Calculated properties

gupeiite (triiron silicide), -1.6% uniaxial strain parallel to [001] / r2SCAN meta-GGA / DOS within ~0.2 eV of E$_{F}$ 0.726 states/eV per atom / average v$_{F}$ 4.038 10⁵ m/s / spin polarization near the Fermi level -43.47 % / maximum atom-resolved spin moment 2.660 μ_B / ΔE vs. the undeformed cell 0.320 meV atom⁻¹ / uniaxial stress (tension positive) -0.665 GPa [experiment: unstrained Fe3Si (Fm-3m): ordered moment = 1.2 μB (for Fe)]
ordered TiIn$_{0.5}$Ga$_{0.5}$ [P4/mmm, no. 123] / MS1 / DOS within ~0.2 eV of E$_{F}$ 0.617 states/eV per atom / average v$_{F}$ 3.776 10⁵ m/s
InSeY$_{2}$ [R-3m, no. 166] / DFT (PBEsol) / DOS within ~0.2 eV of E$_{F}$ 0.490 states/eV per atom / average v$_{F}$ 4.724 10⁵ m/s / Voigt–Reuss–Hill shear modulus 32.40 GPa / polycrystalline Young's modulus (Hill) 84.04 GPa / elastic stiffness c11 111.0 GPa / elastic stiffness c12 31.04 GPa
CrHf$_{2}$In [P4/mmm, no. 123], +0.8% uniaxial strain parallel to [100] / HSE03+SOC / DOS within ~0.2 eV of E$_{F}$ 0.407 states/eV per atom / average v$_{F}$ 4.026 10⁵ m/s / ΔE vs. the undeformed cell 0.639 meV atom⁻¹ / uniaxial stress (tension positive) 1.294 GPa
BiNbTiV [I4/mmm, no. 139], +1% biaxial strain in (100), no Poisson relaxation / DFT (PBEsol) / DOS within ~0.2 eV of E$_{F}$ 0.759 states/eV per atom / ΔE vs. the undeformed cell 3.357 meV atom⁻¹ / mean in-plane stress (negative in compression) 2.960 GPa
TaO [P4/nmm], +2.4% uniaxial strain along [001] / DFT (PBEsol) / DOS within ~0.2 eV of E$_{F}$ 0.632 states/eV per atom / average v$_{F}$ 4.030 10⁵ m/s / ΔE vs. the undeformed cell 3.933 meV atom⁻¹ / uniaxial stress (tension positive) 3.896 GPa
TiWAlC [P-3m1] / r2SCAN meta-GGA / DOS within ~0.2 eV of E$_{F}$ 0.322 states/eV per atom
AuCu$_{2}$In$_{2}$ [P3m1, no. 156] / HSE06 hybrid DFT / DOS within ~0.2 eV of E$_{F}$ 0.233 states/eV per atom
Rh$_{2}$TaW$_{3}$ [Cmmm, no. 65] / rVV10 / DOS within ~0.2 eV of E$_{F}$ 0.572 states/eV per atom
K$_{2}$NbO$_{6}$Sn [Fm-3m, no. 225] / r2SCAN meta-GGA / DOS within ~0.2 eV of E$_{F}$ 0.502 states/eV per atom
CuGa$_{2}$Mg$_{6}$ [P-62m, no. 189] / TPSS / DOS within ~0.2 eV of E$_{F}$ 0.386 states/eV per atom
HfO$_{2}$Sn$_{3}$Zr$_{4}$ [Fmmm, no. 69] / r2SCAN meta-GGA / DOS within ~0.2 eV of E$_{F}$ 0.489 states/eV per atom
GeRuV [P-6m2, no. 187], lattice parameters set to NbRuGe values / PBEsol+SOC / DOS within ~0.2 eV of E$_{F}$ 0.810 states/eV per atom / average v$_{F}$ 3.629 10⁵ m/s
AgPtTa$_{6}$ [Pm-3, no. 200] / HSE06 hybrid DFT (remark: doubtful: the average over energy may be far from the value at the Fermi level itself, and can even change the other way) / DOS within ~0.2 eV of E$_{F}$ 0.875 states/eV per atom
SrCaCuGa [Amm2], on the lattice of SrCaPdGa / AM05 / DOS within ~0.2 eV of E$_{F}$ 0.818 states/eV per atom / average v$_{F}$ 3.849 10⁵ m/s
MoSe$_{2}$Te$_{2}$Zr [P2/m, no. 10] / HSE06 hybrid DFT / DOS within ~0.2 eV of E$_{F}$ 0.295 states/eV per atom / spin polarization near the Fermi level 37.06 % / maximum atom-resolved spin moment 1.512 μ_B
Ru$_{2}$TaZr [P4/mmm, no. 123] / optB86b-vdW / DOS within ~0.2 eV of E$_{F}$ 0.839 states/eV per atom / average v$_{F}$ 3.728 10⁵ m/s
CaPd2Sn [R-3m], +4.5% uniaxial strain along [1-100] / LDA (VWN) / DOS within ~0.2 eV of E$_{F}$ 0.505 states/eV per atom / average v$_{F}$ 6.952 10⁵ m/s
C$_{4}$SiTa$_{2}$W [P3m1, no. 156], +1.6% biaxial strain in (0001), no Poisson relaxation / DFT-LDA / DOS within ~0.2 eV of E$_{F}$ 0.508 states/eV per atom / ΔE vs. the undeformed cell 9.363 meV atom⁻¹ / mean in-plane stress (negative in compression) 7.260 GPa
BaLaMg$_{4}$ [F-43m, no. 216] / HSE12 / DOS within ~0.2 eV of E$_{F}$ 0.658 states/eV per atom
ordered Sr$_{1.5}$Ca$_{0.5}$Li [P4/mmm, no. 123], lattice parameters set to Sr$_{3}$CaZn$_{2}$ values / r2SCAN+D4 / DOS within ~0.2 eV of E$_{F}$ 0.993 states/eV per atom
MoRh$_{2}$ [Cmcm, no. 63] / optB88-vdW / DOS within ~0.2 eV of E$_{F}$ 0.940 states/eV per atom
IrNb$_{2}$Ru$_{5}$ [Amm2, no. 38] / r2SCAN+D3(BJ)-ATM / DOS within ~0.2 eV of E$_{F}$ 1.230 states/eV per atom
Al$_{3}$Ti$_{4}$ [I4/mmm, no. 139] / vdW-DF-cx / DOS within ~0.2 eV of E$_{F}$ 1.064 states/eV per atom